[r2SCAN+U] Cu2FeF6 in P21/c: density = 4.70 g/cm³, energy above competing phases = 20 meV/atom
[r²SCAN] BaSn3 in R-3m, no spin: volume = 36 Å³ per atom; vs experiment: BaSn3 (P63/mmc): volume 30.93 Å³/atom (120 K, diffraction)
[r2SCAN+rVV10] GaMoTe2 in P-1: density = 5.74 g/cm³, energy above competing phases = 52 meV/atom, cohesive energy = 3.80 eV/atom, states at Fermi level = 0.24 per eV per atom
[r²SCAN] beta-BaB2O4: shear modulus = 12 GPa, Young's modulus = 33 GPa; vs experiment: shear modulus 11 GPa (β), Young's modulus 30 GPa (β)
[r²SCAN] Ca2VMoN4 in P63/mmc, (11-22) surface: work function = 2.4 eV
[r²SCAN] trigonal BaLa5Ir3 in No. 156 (remark: the magnetic order is undecided): magnetic moment = 0.0 μB per atom
[r2SCAN+rVV10] orthorhombic Si2O3NH in No. 24: volume = 15 Å³ per atom
[r2SCAN+rVV10] monoclinic CuMoO3 in No. 15: volume = 12 Å³ per atom
[r²SCAN] tetragonal Y2Si in No. 139: density = 4.50 g/cm³, energy above competing phases = 83 meV/atom, cohesive energy = 4.92 eV/atom, states at Fermi level = 0.69 per eV per atom
[r2SCAN+rVV10] triclinic AgAuCF6 in No. 1: formation energy = -1.5 eV per atom
[r²SCAN] orthorhombic Gd2NF3 in No. 72: magnetic moment = 0.0 μB per atom
[r2SCAN+rVV10] trigonal Y2ZnNiSe5 in No. 164: formation energy = -1.3 eV per atom
[r²SCAN] tetragonal Sr2MgIn2N4 in No. 123: formation energy = -0.3 eV per atom
[r2SCAN+U+rVV10] Cr3O8 in C2/m: formation energy = -1.6 eV per atom
[r2SCAN+rVV10] orthorhombic Ge2S3F2 in No. 20: formation energy = -1.2 eV per atom
[r2SCAN+rVV10] orthorhombic CuMg3SbF5 in No. 38: density = 3.93 g/cm³, energy above competing phases = 306 meV/atom, cohesive energy = 4.33 eV/atom, states at Fermi level = 0.04 per eV per atom